DFT results

r2SCAN+rVV10 run on C27H18Br2 [C2] finished: V/N = 11 Å^3/atom; vs observed: volume = 11.90 Å³/atom (153 K, diffraction)
r²SCAN run on BaZn4Sn3 [P4/mmm] finished: V/N = 24 Å^3/atom
r2SCAN+rVV10 run on KBr7 [Cmcm] finished: V/N = 35 Å^3/atom
r²SCAN run on Gd2FeCoSi2 [P-4m2] finished: V/N = 18 Å^3/atom
r²SCAN run on La2VPt3Ge4 [P-4m2] finished: V/N = 20 Å^3/atom
r²SCAN run on Sc8Cu2Ag [C2/m] finished: V/N = 21 Å^3/atom
r²SCAN run on Ba2ScF8 [C2/m] finished: V/N = 15 Å^3/atom
r²SCAN run on In(SeO4)F [C2/m] finished: V/N = 15 Å^3/atom
r²SCAN run on Cu3AsSe3S [Cm] finished: V/N = 21 Å^3/atom
r²SCAN run on Ca3Al2Si4 [C2/m] finished: V/N = 21 Å^3/atom
r²SCAN run on La4Ce3NdN8 [R-3m] finished: V/N = 17 Å^3/atom
r²SCAN run on ZrTi3As4 [P3m1] finished: V/N = 18 Å^3/atom
r²SCAN run on Nb6PtAu [Pm-3] finished: V/N = 18 Å^3/atom
r²SCAN run on La2Co2PdP4 [P-4m2] finished: V/N = 17 Å^3/atom
r2SCAN+rVV10 run on Rb3Ca2Br2Cl5 [I4/mmm] finished: V/N = 32 Å^3/atom
r²SCAN run on SrYCuSe3 [Cmcm] finished: V/N = 25 Å^3/atom